As measured, Cd2 Pr1 (P6/mmm) has a = 5.043, c = 3.455 Å (single crystal, single-crystal X-ray diffraction). According to DFT-PBEsol, hexagonal Cd2 Pr1 (P6/mmm, no. 191) has an a of 5.103 Å, a c lattice constant of 3.065 Å, a ρ$_{calc}$ of 8.788 g/cm^3, an avg. NN distance r$_{NN}$ of 2.986 Å and a shortest interatomic distance d$_{min}$ of 2.946 Å.
At the GAM level, a (100)-oriented surface of tetragonal Pd2 Pr1 Si2 (I4/mmm, no. 139) (4.1 Å thick film) (remark: not the ground state) shows a work function of 3.89 eV.
According to DFT-r2SCAN, Ra substituting for La in a sheet of LaTlI (1 in 8) (remark: doubtful: a reported test of magnetic order or of stability may not show what is said of it) has a ΔE$_{sub}$ of 0.30 eV.
According to r²SCAN+D3(BJ), monoclinic Mo1 S1 Se7 W2 Zr1 (Pm, no. 6) has a ΔE$_f$ of -0.81 eV/atom.
According to PBEsol+DMFT, Mn substituting for Cu in Cu (Fm-3m) (12.5% Mn) has a largest screened d-shell local moment in the paramagnetic phase of 3.569 μB and a largest unscreened (instantaneous) d-shell local moment of 3.688 μB.
According to HSE06+D3(BJ), a neutral Te vacancy in NbTeBr3 (P2/c) (40-atom cell) has a computed width of the largest electronic gap close to E$_F$ of 1.524 eV and a computed ε(lowest unoccupied) − ε(highest occupied) of 1.524 eV.
According to DFT-PBEsol, MgAl11N8As4 (P3m1) (middle pair) has a density of electronic states g(E) within roughly 0.4 eV on either side of the Fermi level of 0.134 states/eV per atom and an energy of the pair relative to the two isolated defects of 0.451 eV.
According to DFT-PBEsol, a Ge substitutional on Sb (GeSb) (4-fold site) in orthorhombic In1 Ir4 Sb3 Sr2 (C222, no. 21) (substitution level 1/9) has a density of electronic states g(E) within roughly 0.4 eV on either side of the Fermi level of 0.553 states/eV per atom.
According to vdW-DF2, neutral Li at an interstitial site (Li$_\text{i}$) in trigonal C5 Nb1 Si3 Ta1 (P3m1, no. 156) (40-atom cell, chemical potentials of the pure elements) (remark: doubtful: it includes the strain energy of another functional's geometry) has a defect formation enthalpy ΔH$_f$ of 1.32 eV.
At the DFT-PBEsol level, a neutral vacant Ir site (VIr) in orthorhombic Hf5 Ir1 Ni2 (Fmmm, no. 69) (32-atom cell, chemical potentials of the pure elements) shows a defect formation enthalpy ΔH$_f$ of 4.06 eV.
At the DFT-PBEsol level, orthorhombic B4 Cr2 Mn1 (Immm, no. 71) shows a density of electronic states g(E) within roughly 0.4 eV on either side of the Fermi level of 0.653 states/eV per atom, a spin polarization around the Fermi energy of 0.55 % and a maximum local spin moment of 1.296 μB.
At the HISS level, the (11-20) surface of LiBaInCl6 (P312) (9.9 Å film) (remark: doubtful: it includes the strain energy of another functional's geometry) shows a specific surface energy of 0.25 J/m2.
At the AM05 level, a (100)-oriented surface of tetragonal Br4 Cs2 I2 Sn1 (I4/mmm, no. 139) (7.9 Å thick film) (remark: doubtful: it includes the strain energy of another functional's geometry) shows a specific surface energy of 0.06 J/m2.
At the DFT-PBEsol level, a (10-10)-oriented surface of hexagonal Cu1 In3 La3 Pd2 (P-62m, no. 189) (19.7 Å thick film) shows a density of electronic states g(E) within roughly 0.2 eV on either side of the Fermi level of 0.760 states/eV per atom.
At the DFT-HSE06 level, a neutral vacant O site (VO) in orthorhombic Ag1 Bi3 Br2 O4 (Amm2, no. 38) (periodic cell with 30 atoms) shows a computed width of the largest electronic gap close to E$_F$ of 1.802 eV and a computed ε(lowest unoccupied) − ε(highest occupied) of 1.802 eV.
According to DFT-PBEsol, a Ta substitutional on W (TaW) (site 1 of 2) in hexagonal Ir3 Ru3 W2 (P-6m2, no. 187) (substitution level 1/6) has a density of electronic states g(E) within roughly 0.4 eV on either side of the Fermi level of 0.650 states/eV per atom.
Experimentally, Fe2B (I4/mcm) has a formation enthalpy of -17 kcal/mol (298 K). At the MS-PBEl level, tetragonal diiron boride (remark: doubtful: it includes the strain energy of another functional's geometry) shows a ΔE$_f$ of -0.26 eV/atom.
According to DFT-r2SCAN, tetragonal Hf1 Mg1 Zn1 (P4/nmm, no. 129) has a ΔE$_f$ of -0.12 eV/atom.
According to r²SCAN+SOC, a (100)-oriented surface of monoclinic Au1 Cl2 K1 (C2/m, no. 12) (12.2 Å thick film) has an electron affinity of 2.52 eV.
According to r²SCAN+D4, monoclinic Bi5 S1 Sb1 Te8 (Cm, no. 8) (remark: doubtful: it includes the strain energy of another functional's geometry) has an excess enthalpy over a mechanical mixture of Cm Bi$_5$SbTe$_9$ and Cm Bi$_5$SbS$_9$ of 12.26 meV/atom.
At the HSE06+D3(BJ) level, monoclinic Pt2 S1 Se2 Te1 (Pm, no. 6) shows a density of electronic states g(E) within roughly 0.4 eV on either side of the Fermi level of 0.163 states/eV per atom.
According to DFT-r2SCAN, cubic Co7 Ge6 Hf4 (Im-3m, no. 229) has an a of 7.779 Å.
At the TM level, L12 TiRh$_3$ shows a density of electronic states g(E) within roughly 0.4 eV on either side of the Fermi level of 0.866 states/eV per atom.
According to DFT-PBEsol, hexagonal C2 P1 Si1 Zr4 (P-6m2, no. 187) has a ΔE$_f$ of -1.02 eV/atom.
According to DFT-PBEsol, triclinic B2 S6 Sn1 Sr1 (P-1, no. 2) has an a of 6.062 Å, a lattice constant b of 6.069 Å, a c lattice constant of 7.800 Å, a ρ$_{calc}$ of 3.140 g/cm^3, an avg. NN distance r$_{NN}$ of 1.999 Å and a Sn–neighbour distance averaged over the 6 closest atoms of 2.573 Å.
At the WC level, Mo5B2P (I4/mcm) (remark: doubtful: it includes the strain energy of another functional's geometry) shows a ΔE$_f$ of -0.48 eV/atom.
According to r²SCAN+rVV10, a (11-20)-oriented surface of rhombohedral Al4 Cu1 Ni2 (R3m, no. 160) (6.9 Å thick film) has a specific surface energy of 1.65 J/m2.
According to MACE-MPA-0 (machine-learned potential), a (100)-oriented surface of monoclinic Co1 In1 Ni1 Sb1 (P2$_1$, no. 4) (19.4 Å thick film) has a specific surface energy of 0.50 J/m2.
According to r²SCAN+D3(BJ), a Cl substitutional on S (ClS) (site 1 of 6) in monoclinic Mo1 S3 Ta1 Te1 (Pm, no. 6) (substitution level 1/12) has an a of 5.800 Å, a lattice constant b of 3.303 Å, a c lattice constant of 12.97 Å, an average nearest-neighbor distance at the 3-coordinate dopant site of 2.504 Å and a relative variation of the volume per atom of -0.290 %.
According to MACE-MPA-0 (machine-learned potential), the (001) surface of VOF (P41212) (7.6 Å film) has a specific surface energy of 1.48 J/m2.
At the SevenNet-l3i5 (machine-learned potential) level, TaCu2Al (P4mm) (remark: without LO-TO splitting) shows an ω$_{max}$(Γ) of 332 cm⁻¹.
At the WC level, a (100)-oriented surface of tetragonal sodium chromate (I-42m, no. 121) (8.3 Å thick film) shows an electron affinity of 3.82 eV.